Simulation summary

Compound, Symmetry, Case, Functional, Remark, Result, expt.
W₂HfSe₈, "P3̄m1, No. 164", -, rev-vdW-DF2, -, V/N 28.5 A^3/atom, -
Al₈Cu₃Ru, "C222, No. 21", +1.2% biaxial strain parallel to (010), PBEsol, doubtful, E(ε) − E(0) 2.160 meV/atom, -
Zn₂Mg₄STe₅, "P3m1, No. 156", -, optB88-vdW, -, DOS near EF (about ±0.4 eV) 0.205 states/eV per atom, -
Si₄AsN₃O₂, "P1, No. 1", "P1-ordered, unlike-pair fraction 46%", RPA@r2SCAN, -, ΔE relative to the P1 ordered structure (54% unlike pairs) 0.002 meV/atom, -
Ba2SrWSe6, C2/m, -, r2SCAN, -, E_form -1.41 eV per atom, -
ZnAg₄Sr, "P6̄m2, No. 187", +2% biaxial strain parallel to (0001), r2SCAN+SOC, doubtful, DOS near EF (about ±0.2 eV) 0.409 states/eV per atom, -
CdPb₃SSe₃, "P4mm, No. 99", -, PET-OMat-S (machine-learned potential), -, E_form -0.51 eV per atom, -
Mg₄CsSbAs₂, "P4/mmm, No. 123", -, LDA, -, bulk modulus 33 GPa, -
ZnAlMn₂, "P4/mmm, No. 123", -, HISS, -, theoretical energy gap 0.00 eV, -
ScCoC2, P4/nmm, -, revTPSS, -, DOS near EF (about ±0.2 eV) 0.171 states/eV per atom, -
Fe₂USi₂, "I4/mmm, No. 139", +2.25% biaxial strain parallel to (001), PBEsol, -, lattice parameter along the a axis 3.991 angstrom; c-axis length 9.030 angstrom; density 9.370 g/cc; mean nearest-neighbour (NN) spacing 2.415 angstrom; min. U–1NN distance 3.013 angstrom; longest center-to-vertex distance in the U coordination polyhedron 3.330 angstrom, unstrained Fe2USi2 (I4/mmm): a = 3.945 Å
ordered SrMg₀.₂₅Zn₀.₇₅Ge, "C2/c, No. 15", -, PBEsol, -, DOS near EF (about ±0.4 eV) 0.241 states/eV per atom; VRH shear modulus G 35.66 GPa; E_Hill 85.24 GPa; highest zone-center phonon frequency of the computed cell 311.4 cm-1; energy per atom referenced to the Imm2 atomic arrangement -1.722 meV/atom; ν (Hill average) 0.195, -